Simulation summary

When LaFeNi₄ (P6̄m2, #187) is calculated with GGA-PBEsol, the density of states within about 0.4 eV of the Fermi energy is 1.071 states/eV per atom, the degree of spin polarisation around EF is -48.42 % and the max. atomic spin moment ms is 2.544 μ_B. In experiments on LaFeNi4 (alloy, P6/mmm), the ordered moment is 2.11 μB (for Fe, 20 K, neutron powder diffraction).

We ran LAK on a Si-on-Bi substitution in In₂GaP₂Bi (P3m1, #156) (1-in-4 replacement) and found that its density of states within about 0.4 eV of the Fermi energy is 0.099 states/eV per atom.

We ran GGA-PBEsol on Ge₆SiC (P3m1, #156) and found that its density of states within about 0.4 eV of the Fermi energy is 0.104 states/eV per atom.

When a Cd-on-Ag substitution (site 3 of 4) in silver aluminum telluride (Pm, #6) (25% Cd substitution) is calculated with GGA-PBE, the density of states within about 0.4 eV of the Fermi energy is 0.467 states/eV per atom.

When neutral Ta on the W site in TaWSi₄ (Cmmm, #65) (supercell size: 36 atoms) is calculated with r²SCAN, the density of states within about 0.4 eV of the Fermi energy is 0.227 states/eV per atom.

We ran GGA-PBE on Si₂CGe (P3m1, #156) and found that its density of states within about 0.4 eV of the Fermi energy is 0.157 states/eV per atom.

We ran r²SCAN on a Zr-on-Hf substitution in Hf₂Ti₂AlN₃ (P6₃/mmc, #194) (8.33% Zr substitution) and found that its density of states within about 0.4 eV of the Fermi energy is 0.267 states/eV per atom.

We ran LDA on an In-on-Pb substitution in Ca₂Au₂Pb (P4/mbm, #127) (1-in-6 replacement) and found that its density of states within about 0.4 eV of the Fermi energy is 0.445 states/eV per atom.

We ran PBE+D3(BJ) on a neutral vacant Au site (12-fold site) in Au₅Cd₈ (I4̄3m, #217) (supercell size: 26 atoms) (remark: doubtful) and found that its density of states within about 0.4 eV of the Fermi energy is 0.291 states/eV per atom.

When ordered Hf₀.₂₅Zr₀.₇₅C (I4/mmm, #139) is calculated with PBE+rVV10L, the density of states within about 0.4 eV of the Fermi energy is 0.157 states/eV per atom.

We ran r2SCAN+SOC on ordered Sn₀.₅Ge₀.₂₅Si₀.₂₅ (P3m1, #156) and found that its density of states within about 0.4 eV of the Fermi energy is 0.107 states/eV per atom.

When Li₂IrIn (F4̄3m, #216) is calculated with GGA-PBE, the density of states within about 0.4 eV of the Fermi energy is 0.318 states/eV per atom.

We ran GGA-PBE on a neutral vacant Co site in Fe₂CoNiB₄ (Pm, #6) (supercell size: 32 atoms) and found that its density of states within about 0.4 eV of the Fermi energy is 0.569 states/eV per atom, its degree of spin polarisation around EF is -33.75 %, its total spin magnetic moment of the cell is 5.001 μ_B and its max. atomic spin moment ms is 0.871 μ_B.

We ran optB88-vdW on Fe substituting for Al (site 4 of 4) in Al4P3Sb (R3m) (1 in 16) and found that its density of states within about 0.4 eV of the Fermi energy is 0.163 states/eV per atom, its degree of spin polarisation around EF is -35.86 %, its total spin magnetic moment of the cell is 4.102 μ_B and its max. atomic spin moment ms is 3.094 μ_B.

We ran LDA on a Ti-on-Hf substitution in HfZrC (Pmn2₁, #31) (1-in-8 replacement) and found that its density of states within about 0.4 eV of the Fermi energy is 0.666 states/eV per atom.

We ran LDA on a substitutional Co dopant in iron (R3̄m, #166) (biaxial ε∥ = +4.5% on (111), 11.1% Co) and found that its density of states within about 0.4 eV of the Fermi energy is 0.848 states/eV per atom, its degree of spin polarisation around EF is 6.69 %, its total spin magnetic moment of the cell is 20.89 μ_B and its max. atomic spin moment ms is 2.417 μ_B.

When a Si-on-B substitution in ScBSe₃ (I4̄m2, #119) (-1.5% biaxial strain in the (001) plane (indexed on the ordered cell), 1 in 5) is calculated with GGA-PBE, the density of states within about 0.4 eV of the Fermi energy is 0.160 states/eV per atom.

We ran GGA-PBE on a B-on-C substitution in Nb₂CAl (R3̄m, #166) (1-in-7 replacement) and found that its density of states within about 0.4 eV of the Fermi energy is 0.520 states/eV per atom.

When vaesite (nickel disulfide) is calculated with GGA-PBEsol, the density of states within about 0.4 eV of the Fermi energy is 0.712 states/eV per atom.

When LiZn₅ (P6̄2m, #189) is calculated with GGA-PBE, the density of states within about 0.4 eV of the Fermi energy is 0.220 states/eV per atom, the G_Hill is 33.91 GPa, the aggregate Young's modulus Y (VRH) is 86.10 GPa, the maximum zone-centre vibrational frequency of the computational cell is 375.0 cm-1, the isotropically averaged Drude plasma energy is 7.333 eV and the in-plane Drude plasma frequency is 6.984 eV.

We ran GGA-PBEsol on a N-on-C substitution in diniobium carbide (P3̄m1, #164) (1-in-9 replacement) and found that its density of states within about 0.4 eV of the Fermi energy is 0.489 states/eV per atom.

We ran optB86b-vdW on WVSe₂Te₂ (P6̄m2, #187) and found that its density of states within about 0.4 eV of the Fermi energy is 0.334 states/eV per atom, its degree of spin polarisation around EF is -25.45 % and its max. atomic spin moment ms is 0.901 μ_B.

When WMoN2 (P3m1) is calculated with r²SCAN, the density of states within about 0.4 eV of the Fermi energy is 0.374 states/eV per atom.

We ran r²SCAN on a 2D form of NbW₃Te₃SSe₄ and found that its density of states within about 0.4 eV of the Fermi energy is 0.387 states/eV per atom and its ΔE_mix vs. isostructural 2D NbW₃S₄Se₄ and 2D NbW₃Te₄Se₄ is 2.344 meV/atom.

When a neutral vacant S site (site 2 of 2) in NiGaS₂Br₂ (Pmm2, #25) (supercell size: 24 atoms) is calculated with r²SCAN, the density of states within about 0.4 eV of the Fermi energy is 0.228 states/eV per atom, the degree of spin polarisation around EF is 75.04 %, the total spin magnetic moment of the cell is 4 μ_B and the max. atomic spin moment ms is 1.310 μ_B.

When Lu₂AgTl (Fm3̄m, #225) is calculated with GGA-PBEsol, the density of states within about 0.4 eV of the Fermi energy is 0.699 states/eV per atom.

When Ag2VAlO4 (P-3m1) is calculated with GGA-PBE, the density of states within about 0.4 eV of the Fermi energy is 0.300 states/eV per atom, the degree of spin polarisation around EF is 70.59 % and the max. atomic spin moment ms is 1.637 μ_B.

When W3VS8 (Pmm2) is calculated with r²SCAN, the density of states within about 0.4 eV of the Fermi energy is 0.220 states/eV per atom.

We ran GGA-PBEsol on Fe₄Pt₅Ni₇ (P4̄m2, #115) and found that its density of states within about 0.4 eV of the Fermi energy is 0.901 states/eV per atom, its degree of spin polarisation around EF is -51.54 % and its max. atomic spin moment ms is 3.027 μ_B.

We ran GGA-PBE on a Sb-on-Nb substitution (site 2 of 2) in TaNb₂WO₈ (Cmm2, #35) (25% Sb substitution) and found that its density of states within about 0.4 eV of the Fermi energy is 0.354 states/eV per atom.

When Au substituting for Pd in LaPd2As2 (I4/mmm) (1 in 10) is calculated with r2SCAN+SOC, the density of states within about 0.4 eV of the Fermi energy is 0.321 states/eV per atom.

When ZrTi₂TaVN₅ (Imm2, #44) is calculated with PW91, the density of states within about 0.4 eV of the Fermi energy is 0.514 states/eV per atom, the degree of spin polarisation around EF is 10.68 % and the max. atomic spin moment ms is 0.978 μ_B.